{"compound": "orthorhombic AgInS2", "method": "PET-MAD-S 1.6 (machine-learned potential)", "cell volume per atom [Å3/atom]": 24.7, "expt.": "volume 24.22 Å³/atom (diffraction)"}
{"compound": "Hf6Re2WPt3", "space_group": "Cmmm", "method": "HSE06 hybrid DFT", "cell volume per atom [Å3/atom]": 17.9}
{"compound": "La2CrNiO6", "space_group": "R-3, #148", "method": "r2SCAN meta-GGA", "cell volume per atom [Å3/atom]": 11.6}
{"compound": "Ti6V6CrCu2", "space_group": "Fmmm, #69", "method": "MACE-MPA-0 (machine-learned potential)", "cell volume per atom [Å3/atom]": 14.4}
{"compound": "Po6Bi4As2Se3", "space_group": "C2/m, #12", "method": "r2SCAN+D3(BJ)", "cell volume per atom [Å3/atom]": 32.8}
{"compound": "CaAgGa4", "space_group": "C2/m, #12", "method": "PET-OMAD-S (machine-learned potential)", "cell volume per atom [Å3/atom]": 19.2}
{"compound": "Sn4PtS5Se5", "space_group": "Cm, #8", "method": "PET-OMAD-S+D3(BJ) (machine-learned potential)", "cell volume per atom [Å3/atom]": 21.3}
{"compound": "BaSeS", "space_group": "P2_1/m, #11", "method": "rev-vdW-DF2", "cell volume per atom [Å3/atom]": 29.8}
{"compound": "Zr3TiAs4", "space_group": "P3m1, #156", "method": "r2SCAN meta-GGA", "cell volume per atom [Å3/atom]": 19.7}
{"compound": "K2CdSbH", "space_group": "P2_1/m, #11", "method": "vdW-DF2", "cell volume per atom [Å3/atom]": 31.3}
{"compound": "B4CO4", "space_group": "I-4", "method": "MACE-MPA-0 (machine-learned potential)", "cell volume per atom [Å3/atom]": 7.0}
{"compound": "SiP", "space_group": "Pnnm, #58", "method": "PET-MAD-S 1.6 (machine-learned potential)", "cell volume per atom [Å3/atom]": 20.7, "expt.": "SiP (Cmc21): volume 20.64 Å³/atom (293 K, diffraction)"}
{"compound": "HgInPSe", "space_group": "R3m, #160", "method": "HSE06 hybrid DFT", "cell volume per atom [Å3/atom]": 27.3}
{"compound": "MoOCl4", "space_group": "I4, #79", "method": "vdW-DF3-opt2", "cell volume per atom [Å3/atom]": 22.6}
{"compound": "Ru4IrPtNi2Al8", "space_group": "Fmm2", "method": "PET-OMat-S (machine-learned potential)", "cell volume per atom [Å3/atom]": 13.3}
{"compound": "Ba3SrCa2O6", "space_group": "P-62m, #189", "method": "SevenNet-0 (machine-learned potential)", "cell volume per atom [Å3/atom]": 18.5}
{"compound": "Ti2MoCoIr2Si3", "space_group": "Amm2, #38", "method": "PET-OMat-S (machine-learned potential)", "cell volume per atom [Å3/atom]": 14.0}
{"compound": "CsRbBr2F2", "space_group": "Cmcm, #63", "method": "DFT (PBEsol)", "cell volume per atom [Å3/atom]": 28.2}
{"compound": "VW", "space_group": "Fd-3m, #227", "method": "MACE-MPA-0 (machine-learned potential)", "cell volume per atom [Å3/atom]": 15.0}
{"compound": "CdHgOSe", "space_group": "Pca2_1, #29", "method": "DFT (PBEsol)", "cell volume per atom [Å3/atom]": 21.1}
{"compound": "Ga2S5", "space_group": "C2/m, #12", "method": "DFT-LDA", "cell volume per atom [Å3/atom]": 19.9}
{"compound": "Pd2Au8Ag", "space_group": "C2/m, #12", "method": "EAM (force field)", "cell volume per atom [Å3/atom]": 16.5}
{"compound": "Ta2WMn", "space_group": "Pmma, #51", "method": "DFT (PBEsol)", "cell volume per atom [Å3/atom]": 15.3}
{"compound": "Ta3Pt4", "space_group": "I4/mmm, #139", "method": "PET-OMAD-S (machine-learned potential)", "cell volume per atom [Å3/atom]": 16.2}